Calculations on LaNiRuSn$_{2}$ (P4/nmm, tetragonal) with GGA-PBEsol yield an average volume per atom of 20 Å3/atom.
Calculations on TaCoSi (F-43m, cubic) with r2SCAN meta-GGA (remark: doubtful) yield a hole effective mass m$_{h}$* harmonically averaged over directions of 1.161 m0.
With DFT-LDA, we obtain for Cu$_{2}$InAlO$_{4}$ (P2/m, monoclinic) (at a pressure of 1.5 GPa) an electron band mass of 0.57 m0.
Calculations on CoPtBr$_{6}$ (C2/m, monoclinic) (magnetic moments reversed on every other (001) plane) with B1WC yield a calculated electronic band gap of 2.4 eV.
Calculations on Cs$_{2}$SnCl$_{5}$Br (I4mm, tetragonal) with DFT-LDA (remark: doubtful) yield a hole effective mass m$_{h}$* harmonically averaged over directions of 1.368 m0.
With DFT-LDA, we obtain for epsilon-CoSi (remark: doubtful: it includes the strain energy of another functional's geometry) a heat of formation of -0.8 eV per atom. Experiment gives it a formation enthalpy of -100.4 kJ/mol (298 K).
With DFT-LDA, we obtain for Ag$_{4}$SF$_{2}$ (I4/mmm, tetragonal) a heat of formation of -0.6 eV per atom.
Calculations on HfTa$_{2}$VS$_{8}$ (P2/m, monoclinic) with HSE06+D3(BJ) yield a net spin moment of 0.1 μB/atom.
Calculations on Mn$_{2}$Fe$_{3}$Pt$_{2}$Ni$_{3}$ (P4/mmm, tetragonal) with PET-OMat-S (machine-learned potential) (remark: not the ground state) yield a heat of formation of -0.1 eV per atom.
With r2SCAN meta-GGA, we obtain for MgZn3Hg2Te6 (C2) (-0.8% biaxial strain in the (001) plane) an electron band mass of 0.09 m0.
With PET-OMat-S (machine-learned potential), we obtain for HfTa$_{2}$VO$_{8}$ (C222, orthorhombic) (remark: without LO-TO splitting) a highest-frequency Γ mode without LO–TO splitting of 848 cm⁻¹.
With HSE06 hybrid DFT, we obtain for ordered Pd$_{2}$Ge$_{0.5}$Si$_{0.5}$ (P4/mmm, tetragonal) (remark: doubtful: it includes the strain energy of another functional's geometry) a heat of formation of -0.7 eV per atom.
With SOGGA11, we obtain for Al$_{2}$NP (Pmn2$_{1}$, orthorhombic) (remark: without LO-TO splitting) a highest-frequency Γ mode without LO–TO splitting of 624 cm⁻¹.
Calculations on orthorhombic CsPbBr$_{3}$ (Pnma, orthorhombic) (uniaxial strain ∥ [010]: -0.8%) with SOGGA11-X yield a strong-absorption edge at α = 10 × 10⁴ cm⁻¹ of 6.108 eV, a reflectance (589 nm) of 9.123 %, a n(589 nm) of 1.865, an extinction coefficient k at 589 nm of 0.000, a n(193 nm) of 2.906 and an extinction coefficient k at 193 nm of 0.539.
Calculations on Ge$_{7}$S$_{5}$Se$_{2}$ (R-3m, rhombohedral) with PET-OMat-S (machine-learned potential) yield a heat of formation of -0.2 eV per atom.
With GGA-PBEsol, we obtain for CoPd5 (R32) (at 6 GPa) a change in cell volume of -2.699 %.
Calculations on Pd$_{2}$AuSn (Pmmm, orthorhombic) with PET-MAD-S 1.6 (machine-learned potential) yield a Voigt–Reuss–Hill shear modulus of 29.00 GPa, a Hill-averaged Young's modulus of 80.70 GPa, a Hill-averaged Poisson ratio of 0.392, a longitudinal wave speed c$_{L}$ in a polycrystal of 3.546 km s⁻¹, a polycrystalline shear wave velocity of 1.497 km s⁻¹ and a Debye temperature derived from elastic moduli of 196.2 K.
Calculations on CdCl2-type CoCl$_{2}$ (R-3m, rhombohedral) with GW (G0W0@r²SCAN) yield a calculated electronic band gap of 3.3 eV. In experiments on it, the optical gap is 3.35 eV (single crystal, charge-transfer absorption edge).
With r2SCAN meta-GGA, we obtain for Mg$_{3}$WN$_{4}$ (I-42m, tetragonal) an average volume per atom of 13 Å3/atom.
With GGA-PBEsol, we obtain for Rb$_{2}$KAu$_{3}$Bi$_{2}$ (R-3m, rhombohedral) (+4.5% shear, axes [0001] and [11-20]) an electron band mass of 0.24 m0.
With OFR2, we obtain for MgCeNi$_{2}$P$_{2}$ (P-3m1, trigonal) an average DOS within approximately ±0.2 eV of the Fermi level of 0.596 states/eV per atom.
Calculations on In$_{4}$NAsSb$_{2}$ (P3m1, trigonal) with PET-OMat-S (machine-learned potential) yield a heat of formation of 0.1 eV per atom.
With r2SCAN meta-GGA, we obtain for Ta$_{2}$PtNiCu$_{2}$Al$_{2}$ (P-4m2, tetragonal) an average DOS within approximately ±0.2 eV of the Fermi level of 0.393 states/eV per atom, a Voigt–Reuss–Hill shear modulus of 49.22 GPa, a Hill-averaged Young's modulus of 136.4 GPa, a C$_{11}$ of 282.4 GPa, a C$_{12}$ of 125.2 GPa and a C$_{13}$ of 184.0 GPa.
Calculations on BeCdSnO$_{4}$ (P-42$_{1}$m, tetragonal) with r2SCAN meta-GGA yield a hole effective mass m$_{h}$* harmonically averaged over directions of 0.738 m0 and a relative energy vs. I-4 ordering of 137.5 meV per atom.
With GGA-PBEsol, we obtain for ordered ScAs$_{0.5}$Sb$_{0.5}$ (P6$_{3}$/mmc, hexagonal) a C$_{33}$ of 135.0 GPa, a C$_{44}$ of 72.01 GPa, a Hill-averaged Poisson ratio of 0.263, a longitudinal wave speed c$_{L}$ in a polycrystal of 5.171 km s⁻¹, a polycrystalline shear wave velocity of 2.933 km s⁻¹ and a Debye temperature derived from elastic moduli of 345.2 K.
With WC, we obtain for Fe$_{8}$Al$_{3}$ (R-3m, rhombohedral) (FM spin arrangement) an average DOS within approximately ±0.4 eV of the Fermi level of 0.769 states/eV per atom, a spin polarization P close to the Fermi level of -35.18 % and a largest atomic spin magnetic moment of 2.399 μB.
With GGA-PBEsol, we obtain for Fe2MnPd (Fm-3m) a min. optical phonon freq. at Γ (imag. as negative) of 211.9 cm⁻¹.
Calculations on ordered Cs$_{0.5}$K$_{1.5}$S (Ibam, orthorhombic) with HSE06 hybrid DFT yield a relative energy vs. P-4m2 ordering of -9.881 meV per atom.
Calculations on Sc$_{3}$Ga$_{2}$Al$_{2}$N$_{7}$ (R3m, rhombohedral) (uniaxial strain ∥ [11-20]: +1.2%) with HSE06 hybrid DFT yield a lattice parameter along the a axis of 3.040 angstrom, a length of lattice vector c of 51.67 angstrom, a mass density of 5.097 g/cc, an average nearest-neighbor distance ⟨d$_{NN}$⟩ of 2.113 angstrom, a shortest bond length from Ga to its first coordination sphere of 2.095 angstrom and a longest Ga bond length in the first coordination shell of 2.162 angstrom.
Calculations on BeMnO$_{2}$ (I-42d, tetragonal) (using the BeMgO$_{2}$ cell parameters) with MACE-MPA-0 (machine-learned potential) yield a C$_{44}$ of 71.75 GPa, a Hill-averaged Poisson ratio of 0.412, a longitudinal wave speed c$_{L}$ in a polycrystal of 7.116 km s⁻¹, a polycrystalline shear wave velocity of 2.758 km s⁻¹ and a Debye temperature derived from elastic moduli of 442.1 K.
Calculations on Li$_{2}$CrBr$_{4}$ (C2/m, monoclinic) (+1.6% (010) biaxial strain) with HSE06 hybrid DFT yield a net spin moment of 0.0 μB/atom.
Calculations on Ca$_{6}$Ga$_{2}$O (Fm-3m, cubic) with SevenNet-l3i5 (machine-learned potential) yield a Voigt–Reuss–Hill shear modulus of 18.30 GPa, a Hill-averaged Young's modulus of 46.24 GPa, a C$_{11}$ of 46.41 GPa, a C$_{12}$ of 25.65 GPa, a C$_{44}$ of 26.75 GPa and a Hill-averaged Poisson ratio of 0.263.